Calculations on palmierite-type Ba3V2O8 with r2SCAN yield a cell parameter a of 5.793 Å and a c-axis length of 21.34 Å. In the lab, Ba3V2O8 (R-3m) shows a = 5.781, c = 21.289 Å (powder X-ray diffraction).
Calculations on PtPd8As2 (space group C2/m) with MACE-MPA-0 (machine-learned potential) yield a mean atomic volume of 15.7 Å^3/atom.
Calculations on Ni9Pb2Ge (space group P-3m1) with PET-OMat-S (machine-learned potential) yield a mean atomic volume of 13.0 Å^3/atom.
With mBEEF, we obtain for Mg4Ru2IrAu (space group C2/m) (remark: doubtful: the average over energy may be far from the value at the Fermi level itself, and can even change the other way) a DOS within ~0.4 eV of EF of 0.913 states/eV per atom.
Calculations on As substituting for Nb in AlB2-type NbB2 (space group P6/mmm) (1 in 8) with r2SCAN+SOC yield a DOS within ~0.4 eV of EF of 0.304 states/eV per atom.
With r2SCAN, we obtain for Cd_{Pd} in A15 V3Pd (space group Pm-3n) (on 1 of 8 sublattice sites) a substitution energy E_sub of 1.75 eV.
With PBEsol+DMFT, we obtain for a thin (101)-oriented layer of ZrTiAg (about 10 Å thick, with lithium in place of the outermost silver) a max. long-lived d moment (PM state) of 0.531 Bohr magnetons, a largest instantaneous d-electron local moment of 1.758 Bohr magnetons and a quasi-particle mass in units of the bare band mass of 1.162.
Calculations on Pt_{Ga}^× in FePt2Ga (space group I4/mmm) (supercell size: 32 atoms, reference: pure elements) with PET-OMat-S (machine-learned potential) yield an energy of formation of 0.35 eV.